{"formula": "Ti3Pd5", "sg": "P4/mmm", "case": "+1.5% (001) biaxial strain", "xc": "DFT-r2SCAN", "strain normal to the (001) plane [%]": -1.367}
{"formula": "K2VBr3F", "sg": "Immm", "xc": "PET-OMat-S (machine-learned potential)", "remark": "not the ground state", "lowest optical phonon at the zone centre (negative if imaginary) [cm⁻¹]": 48.11}
{"formula": "α-Ti", "sg": "P63/mmc", "case": "-1% uniaxial strain along [11-20]", "lab value": "unstrained Ti (P63/mmc): volume 17.66 Å³/atom (diffraction)", "xc": "AM05", "volume [Å³/atom]": 16.6}
{"formula": "MnFeSe2", "sg": "P-4m2", "xc": "rVV10", "remark": "doubtful: the run may have ended in a false, metastable or unconverged electronic or spin state", "formation energy [eV/atom]": -0.24}
{"formula": "Ni4AlGe3", "sg": "Im-3m", "xc": "DFT-HSE06", "calculated band gap [eV]": 0.00}
{"formula": "CaZn5S4Se2", "sg": "P3m1", "xc": "MACE-MPA-0+D3(BJ) (machine-learned potential)", "volume [Å³/atom]": 22.0}
{"formula": "BaCa2Y", "sg": "P4/mmm", "xc": "MACE-MPA-0 (machine-learned potential)", "remark": "doubtful: it relaxed to a cell whose proportions differ from the given one's by over 8%; without LO-TO splitting", "highest zone-center phonon [cm-1]": 138}
{"formula": "GdInAl3", "sg": "I4mm", "xc": "SevenNet-l3i5 (machine-learned potential)", "remark": "not the ground state", "volume [Å³/atom]": 21.6}
{"formula": "AlBN2", "sg": "P-4m2", "case": "+0.75% (110) biaxial strain", "xc": "DFT-r2SCAN", "volume [Å³/atom]": 8.1}
{"formula": "TaVN2", "sg": "P31m", "case": "same cell size and shape as TaNbN2", "xc": "DFT-PBEsol", "mean distance to the nearest neighbour [Å]": 2.051, "mean distance from the V site to its first shell of neighbours [Å]": 2.108}
{"formula": "PbSi4C5", "sg": "I-4", "xc": "PET-OMAD-S (machine-learned potential)", "formation energy [eV/atom]": 0.14}
{"formula": "In4PAsSb2", "sg": "P3m1", "xc": "DFT-PBEsol", "lowest optical phonon at the zone centre (negative if imaginary) [cm⁻¹]": 26.69, "mean lattice thermal conductivity at 300 K [W/(m K)]": 7.411, "lattice thermal conductivity across the c axis at 300 K [W/(m K)]": 8.063, "lattice thermal conductivity along the c axis at 300 K [W/(m K)]": 6.107, "mean lattice thermal conductivity at 300 K with a single isotope of each element [W/(m K)]": 7.436}
{"formula": "Cd2BaP2", "sg": "I4/mmm", "lab value": "Cd2BaP2 (P-3m1): band gap 1.46 eV (powder, photoluminescence)", "xc": "PBE0", "calculated band gap [eV]": 1.31}
{"formula": "WRuNi2", "sg": "I-4m2", "xc": "r²SCAN+rVV10", "volume [Å³/atom]": 12.5}
{"formula": "VAu4", "sg": "I4/mmm", "case": "-3% (001) biaxial strain", "xc": "MACE-MPA-0 (machine-learned potential)", "remark": "without LO-TO splitting", "highest zone-center phonon [cm-1]": 221}
{"formula": "Ag2Cu3Al2", "sg": "C2/m", "xc": "DFT-r2SCAN", "formation energy [eV/atom]": -0.10}